We ran r2SCAN on A15 V₃Co and found that its bulk resistivity at room temperature is 23.0 μΩ cm.
When D022 TaNi3 (I4/mmm) is calculated with r2SCAN, the bulk resistivity at room temperature is 9.6 μΩ cm.
When Ba₂PtCu (R3m) is calculated with PBEsol + SOC, the bulk resistivity at room temperature is 43.0 μΩ cm.
When TiNiIr (P6₃/mmc) is calculated with PBEsol + SOC, the bulk resistivity at room temperature is 25.0 μΩ cm.
When BaZn₃ (Pmmn) is calculated with r2SCAN, the bulk resistivity at room temperature is 44.0 μΩ cm.
We ran r2SCAN on Zr₅C₄N (R3̄m) and found that its bulk resistivity at room temperature is 21.0 μΩ cm.
We ran r2SCAN on AlB2-type NbB2 (P6/mmm) and found that its bulk resistivity at room temperature is 10.0 μΩ cm. Experimentally, it has a resistivity of 32 μΩ cm (AlB2 type, 298 K).
When BaPt₂Ga₄ (Immm) is calculated with PBEsol + SOC, the bulk resistivity at room temperature is 19.0 μΩ cm.
When Ir₂GaAl (P4/mmm) is calculated with PBEsol + SOC, the bulk resistivity at room temperature is 11.0 μΩ cm.
We ran r2SCAN on YCo₂Si₂ (I4/mmm) and found that its bulk resistivity at room temperature is 12.0 μΩ cm.
We ran r2SCAN on hexagonal MgB₂ and found that its bulk resistivity at room temperature is 6.4 μΩ cm. Experiment gives it a resistivity of 9.6 μΩ cm (polycrystal, 300 K).
We ran r2SCAN on YNi₄As₂ (P4₂/mnm) and found that its bulk resistivity at room temperature is 41.0 μΩ cm.